Simulation summary

With rev-vdW-DF2, we obtain for a sheet of MoO3-II (space group P21/m) (1 layer) a cleavage energy of 0.28 J/m2.

With optB86b-vdW, we obtain for WC-type tantalum mononitride (remark: doubtful: it includes the strain energy of another functional's geometry) a formation energy of -1.36 eV/atom. As measured, TaN (phase not stated) has a formation enthalpy of -58.2 kcal/mol (298 K).

With DFT-PBE, we obtain for the (001) facet of Fe3Mn2 (space group Immm, orthorhombic) (d_slab = 18.8 Å) (remark: doubtful) a work function of 4.25 eV.

With SevenNet-l3i5 (machine-learned potential), we obtain for the (001) facet of ordered In0.5Ga0.5Bi (space group P42/nmc, tetragonal) (d_slab = 14.8 Å) a surface energy of 0.12 J/m2.

Calculations on a neutral Nb vacancy (site 1 of 2) in ZrNb3C4 (space group R-3m) (32-atom cell, from the pure elements) with DFT-PBE (remark: doubtful: it includes the strain energy of another functional's geometry) yield a formation energy of 5.69 eV.

With PBEsol0, we obtain for a neutral sulfur-on-tungsten antisite defect (SW) (site 2 of 4) in ordered WS0.75Se1.25 (space group Pm, monoclinic) (24-atom simulation cell) a calculated gap between filled and empty levels of 0.985 eV.

With DFT-PBEsol, we obtain for the (100) surface of MgHg4Te5 (space group I-4m2) (4.6 Å film) an electron affinity of 3.83 eV.

Calculations on a neutral vacancy on the germanium sublattice (VGe) in GeSi2N4 (space group P21/m, monoclinic) (28-atom simulation cell, with respect to the elemental phases) with DFT-PBE yield a formation energy of 8.72 eV.

With DFT-PBE, we obtain for substitutional oxygen on the fluorine site (OF) in NaKGeF6 (space group F-43m, cubic) (with 4.17% oxygen) a net spin moment of the cell of 1.001 μB and a largest spin moment on one atom of 0.729 μB.

Calculations on substitutional tellurium on the sulfur site (TeS) (site 4 of 6) in MoWTaS6 (space group P3m1, trigonal) (1 in every 24 substituted) with rVV10 yield a density of states within about 0.4 eV of the Fermi level of 0.261 states/eV per atom.

With DFT-PBEsol, we obtain for the (100) facet of Li2GeO3 (lithium metagermanate) (space group Cmc21, orthorhombic) (d_slab = 4.8 Å) a surface energy of 0.60 J/m2.

With DFT-PBE, we obtain for a sheet of Tl2HF (remark: doubtful) an electron affinity of 3.13 eV.

With DFT-r2SCAN, we obtain for the (11-20) facet of hexagonal nickel(II) telluride (d_slab = 6.0 Å) a work function of 4.76 eV.

Calculations on a sheet of ordered W0.5Mo0.5Te2 (space group Pmn21, orthorhombic) (2L) with revPBE (remark: doubtful) yield a work function of 4.38 eV.

Calculations on PbCdHgZn3Se6 (space group Cm) with DFT-PBE yield a mean distance from Cd to its 4 nearest neighbours of 2.697 Å and a mean distance from Hg to its 4 nearest neighbours of 2.710 Å.

Calculations on Sr3Li (space group Fm-3m) with PET-OMAD-S (machine-learned potential) yield a formation energy of 0.09 eV/atom.

Calculations on substitutional aluminum on the carbon site (AlC) (site 2 of 2) in SnC3O8 (space group C2, monoclinic) (1 in every 6 substituted) with MACE-MPA-0 (machine-learned potential) yield a substitution energy of -5.61 eV.

With PET-OMAD-S (machine-learned potential), we obtain for a neutral hafnium-on-copper antisite defect (HfCu) in C11b CuHf2 (in-plane strain: -0.8% biaxial, plane: (001), cell size: 27 atoms, μ_Cu at the Cu-rich limit) a formation energy of 2.05 eV.

With HSE06@PBE, we obtain for the (11-20) surface of Cd3S2Se (space group P3m1) (8.5 Å film) an ionization potential of 6.53 eV.

With EAM (force field), we obtain for the (110) facet of Cu (copper) (d_slab = 8.9 Å) a surface energy of 1.48 J/m2. Measurements on Cu (Fm-3m) find a mean surface energy of 1.67 J/m² (near melting point).

With DFT (LDA), we obtain for a sheet of MoTeSe an electron affinity of 4.18 eV.

Calculations on MoHfW2S4Se4 (space group Pm, monoclinic) with PBE+D3(BJ) yield a mean spacing of the layers of 6.111 Å.

With PBE+D3(BJ), we obtain for a sheet of GaS (gallium(II) sulfide) (space group R-3m, rhombohedral) (layer count 1) an ionization potential of 6.22 eV. In the lab, GaS (P63/mmc) shows an ionisation energy of 6.5 eV (ultraviolet photoemission in ultrahigh vacuum).

Calculations on the (010) facet of CaV2O6 (calcium metavanadate) (space group C2/m, monoclinic) (d_slab = 3.7 Å) with DFT-PBE yield a mean distance to the nearest neighbour of 1.761 Å, a distance between the film's outermost nuclei of 2.498 Å and a shortest distance between two atoms of 1.668 Å.

With DFT-r2SCAN, we obtain for Cd substituting for Al in InAlN2 (space group P3m1) (1 in 9) a substitution energy of 4.82 eV.

Calculations on the (110) facet of γ-lithium metaborate (d_slab = 7.4 Å) with rSCAN yield an ionization potential of 6.90 eV.

With vdW-DF-C09, we obtain for a neutral bismuth-on-tellurium antisite defect (BiTe) (next to 3 Ge) in a sheet of GeBi2Te4 (supercell of 28 atoms at an in-plane biaxial strain of +1%, chemical potentials of the pure elements) (remark: doubtful: it includes the strain energy of another functional's geometry) a formation energy of 0.98 eV.

Calculations on the (100) surface of Ta2O5 (space group Pmmn) (5.8 Å film) with HSE06@PBE yield a calculated band gap of 4.24 eV. Measurements on Ta2O5 (phase not stated) find a band gap of 4.0 eV (n-type).

Calculations on the (001) surface of CdHfO3 (space group C2/m) (21.2 Å film) with HSE06@PBE yield a calculated band gap of 3.97 eV.

Calculations on the (111) facet of L12 Ni3Mn (d_slab = 4.0 Å) with DFT-PBEsol yield a density of states within about 0.2 eV of the Fermi level of 1.184 states/eV per atom, a spin polarisation near the Fermi level of -49.20 % and a largest spin moment on one atom of 3.562 μB.

Calculations on Pb3S2Se (space group P-3m1, trigonal) with DFT-PBEsol (remark: doubtful: the gap is so narrow that the bands may be inverted) yield a hole mass (harmonic mean over directions) of 0.092 m_e.

With DFT (LDA), we obtain for the (110) surface of TiVSi4 (space group F222) (8.1 Å film) a density of states within about 0.2 eV of the Fermi level of 0.667 states/eV per atom.